Task: estimate the PET-OMAD-S (machine-learned potential) result for zinc-blende Si₀.₅Ge₀.₅ (at 6 GPa).
Answer: bulk modulus B 103 GPa

Q: What does r2SCAN give for Ti2NbN3 (Immm)?
A: The lattice constant a is 3.025 Å, the lattice parameter b is 4.299 Å, the lattice parameter c is 9.146 Å, the ρ_calc is 6.440 g cm⁻³ and the average nearest-neighbor distance ⟨d_NN⟩ is 2.119 Å.

Task: estimate the PBEsol result for Ag1 Mo1 Zn2 (No. 123).
Answer: bulk modulus B 152 GPa

Task: estimate the r2SCAN+D3(BJ) result for Bi1 Ga1 O6 S1 (No. 149).
Answer: ΔE_f -1.36 eV atom⁻¹

Experimentally, In0.5Ga0.5N (alloy, wurtzite, P63mc) has a band gap of 1.75 eV (film, 295 K, optical absorption).
Q: What does vdW-DF give for InGaN2 (I-42d) (+1% biaxial strain in the (001) plane)?
A: The calculated direct band gap is 0.601 eV.

Q: What does SCAN0 give for Cs1 Li1 Na1 S4 Ta1 (No. 82) (at 3 GPa)?
A: The calculated band gap is 4.51 eV.

Q: What does PET-OMat-S (machine-learned potential) give for Fe7Pd (Im-3m)?
A: The ΔE_f is 0.05 eV atom⁻¹.

Task: estimate the HSE06 result for Ba2 Cu2 S1 Se1 Te1 (No. 8) (+2% biaxial strain in the (001) plane, other dimensions held).
Answer: average nearest-neighbor distance ⟨d_NN⟩ 2.658 Å, d_min(Ba–first shell) 3.027 Å and longest Ba bond length in the first coordination shell 3.080 Å

Measurements on W2C (P-3m1) find a formation enthalpy of -26.4 kJ/mol, or -0.0912 eV/atom (298 K).
Task: estimate the PET-OMat-S (machine-learned potential) result for ditungsten carbide (No. 140).
Answer: ΔE_f 0.36 eV atom⁻¹

Q: What does HSE06+D3(BJ) give for Ga4 S2 Se1 Te1 (No. 8) (+2% biaxial strain in the (100) plane)?
A: The calculated band gap is 1.24 eV.

Q: What does HSE06 give for Ag2 Ru1 Sc3 (No. 123) (+1% uniaxial strain along [001])?
A: The density of states within about 0.2 eV of the Fermi energy is 0.516 states/eV per atom, the energy difference ΔE with respect to the unstrained lattice is 0.489 meV/atom and the uniaxial stress (+ tensile, − compressive) is 1.003 GPa.

Task: estimate the r2SCAN result for Ge3 Si1 Ta4 Ti4 (No. 38) (+2.4% biaxial strain in the (100) plane).
Answer: lowest q = 0 optical phonon frequency ν_opt (minus sign if imaginary) -47.23 1/cm

Q: What does TM give for Ag2Au2SnPbO4 (C2)?
A: The calculated band gap is 0.33 eV.

Q: What does TM give for Ba2 Cu3 O6 Sr1 (No. 12) (remark: doubtful: it includes the strain energy of another functional's geometry)?
A: The ΔE_f is -1.73 eV atom⁻¹.

Task: estimate the MS-B86bl result for Ir1 Mo2 Pd5 (No. 38) (+2.25% shear strain between [100] and [001]).
Answer: density of states within about 0.2 eV of the Fermi energy 0.718 states/eV per atom, energy difference ΔE with respect to the unstrained lattice 1.853 meV/atom and τ 1.809 GPa

Task: estimate the r2SCAN result for C1 Ge3 Si3 Sn1 (No. 25).
Answer: ΔE_f 0.18 eV atom⁻¹